First-principles data

1. W4N3 (I4/mmm): PBEsol ρ 16.83 g/cm³, mean nearest-neighbour distance 2.116 angstrom, cell length a 4.220 angstrom, unit cell dimension c 8.615 angstrom, mean first-shell distance at the W site 2.151 angstrom
2. Mg2CdO3 (P-3m1, #164): LDA conduction-band effective mass 0.27 mₑ
3. GaAl2NP2 (P3m1, #156): PBEsol+D3(BJ) V/N 16 Å³ per atom
4. TaWCN (Pmm2, #25), +1.5% uniaxial strain along [001]: PET-OMat-S (machine-learned potential) V/N 11 Å³ per atom
5. Cu (Fm-3m): PBEsol density of states N(E) averaged over approximately EF ± 0.2 eV 0.297 states/eV per atom, mean carrier speed at the Fermi energy 10.96 10⁵ m/s, G_Hill 58.57 GPa, polycrystalline Young's modulus (Hill) 157.0 GPa, elastic modulus C11 203.8 GPa, elastic modulus C12 144.0 GPa [experimental value: shear modulus = 48 GPa (bulk), Young's modulus = 120 GPa (293 K, soft), C11 = 170 GPa (fcc, single crystal, listed beside 0 K calculations), C12 = 122 GPa (fcc)]
6. MoSSe, free-standing 2D crystal: revPBE (remark: doubtful) conduction band minimum below the vacuum level 3.7 eV
7. Hf4O7Te (Pmm2, #25): r2SCAN theoretical minimum direct band gap 0.515 eV
8. tetrataenite (NiFe), +1.5% uniaxial strain along [001]: LDA magnetic moment 1.6 μB per atom [experimental value: unstrained NiFe (alloy, Fm-3m): saturation moment per atom = 1.64 μB (magnetic induction)]
9. Sn3ZnO4 (Pmm2), +2% biaxial strain in the (001) plane: PBE+D3(BJ) strain energy 5.836 meV/atom, average in-plane stress (tensile positive) 2.821 GPa
10. GdCo3B2 (P6/mmm), +3% uniaxial strain along [0001], other dimensions held: r2SCAN theoretical Eg 0.0 eV
11. 2H-Au: optB88-vdW V/N 18 Å³ per atom [experimental value: volume = 17.77 Å³/atom (diffraction)]
12. WMo3S8 (P-6m2): rev-vdW-DF2 theoretical Eg 0.9 eV
13. CdSiP2 (I-42d, #122), on the lattice of CdSiAs2: PBE hole effective mass mh* harmonically averaged over directions 0.177 mₑ [experimental value: unstrained CdSiP2 (chalcopyrite, I-42d): hole mass = 0.7 m_e]
14. In3Ga2Sb5 (R3m, #160), +1.5% biaxial strain in the (0001) plane: PBEsol cell length a 4.564 angstrom, unit cell dimension c 54.71 angstrom, ρ 5.515 g/cm³, mean nearest-neighbour distance 2.735 angstrom, shortest In–X distance (X in the first shell) 2.808 angstrom, maximum first-shell bond length around indium 2.825 angstrom
15. VCrB7C (Pm, #6): PBEsol cell length a 4.722 angstrom, b 2.820 angstrom, unit cell dimension c 5.455 angstrom, ρ 4.358 g/cm³, mean nearest-neighbour distance 1.789 angstrom, β (conventional cell) 90.60 deg
16. LaLuAl2O6 (Imm2, #44), -0.5% biaxial strain in the (100) plane: PBE (remark: doubtful) hole effective mass mh* harmonically averaged over directions 1.029 mₑ
17. LaTi2ScO6 (Cm, #8): PBE (remark: doubtful: it includes the strain energy of another functional's geometry) ΔEf -3.1 eV atom⁻¹
18. InSbSe3, free-standing 2D crystal: PBEsol mean in-plane stiffness (2D Young's modulus) 58.10 N/m
19. TiTa3Co8 (P-4m2, #115), -3% biaxial strain in the (001) plane, other dimensions held: PBEsol mean nearest-neighbour distance 2.395 angstrom, shortest Ti–X distance (X in the first shell) 2.664 angstrom, maximum first-shell bond length around titanium 2.782 angstrom
20. Hf2Ge2PI (P4mm), on the lattice of Hf2Si2PI: PBE incompressibility 69 GPa
21. PbSrF2I2 (R-3m): WC theoretical minimum direct band gap 3.000 eV
22. In6AlSb7 (Cm), on the lattice of Ga6AlSb7: PBE conduction-band effective mass 0.04 mₑ
23. ZrSiC2 (R3m, #160), on the lattice of TiSiC2: PBEsol mean nearest-neighbour distance 1.888 angstrom, average distance from the Zr site to its 4 nearest neighbors 2.061 angstrom
24. MoS2, sheet: r2SCAN (remark: without LO-TO splitting) maximum zone-center phonon frequency (no LO-TO splitting) 471 cm-1
25. LaCu (Pm-3m, #221), on the lattice of LaAg: PET-OMAD-S (machine-learned potential) G_Hill 11.37 GPa, polycrystalline Young's modulus (Hill) 30.78 GPa, elastic modulus C11 53.23 GPa, elastic modulus C12 25.79 GPa, elastic modulus C44 10.03 GPa, Poisson's ratio from the Hill-averaged bulk and shear moduli 0.353
26. Cd3MgSn2O8 (Pm, #6), -2% biaxial strain in the (100) plane: PBEsol V/N 12 Å³ per atom
27. Gd5Pd2In4 (Pbam, #55): PBE+U ΔEf -0.7 eV atom⁻¹
28. LaAl3C3 (P63/mmc, #194), +2.4% biaxial strain in the (0001) plane: PBEsol cell length a 3.556 angstrom, unit cell dimension c 17.65 angstrom, ρ 4.397 g/cm³, mean nearest-neighbour distance 2.148 angstrom, shortest C–X distance (X in the first shell) 1.986 angstrom, maximum first-shell bond length around carbon 2.160 angstrom
29. marcasite-type FeSe2: PBE (remark: doubtful) cell length a 4.809 angstrom, b 5.788 angstrom, unit cell dimension c 3.606 angstrom, ρ 7.075 g/cm³, mean nearest-neighbour distance 2.372 angstrom [experimental value: a = 4.8, b = 5.782, c = 3.583 Å (diffraction, on the paper's own axes), density = 7.134 g/cm³ (300 K)]
30. Ba2ScTe3F (I4mm, #107), at 3 GPa: PBE cell length a 5.550 angstrom, unit cell dimension c 15.14 angstrom, ρ 5.139 g/cm³, mean nearest-neighbour distance 2.641 angstrom, mean first-shell distance at the Ba site 3.191 angstrom
31. WNbSe2Te2 (P3m1, #156): LDA density of states N(E) averaged over approximately EF ± 0.2 eV 0.566 states/eV per atom
32. antifluorite K2ReBr6: TASK (remark: not the ground state) magnetic moment 0.3 μB per atom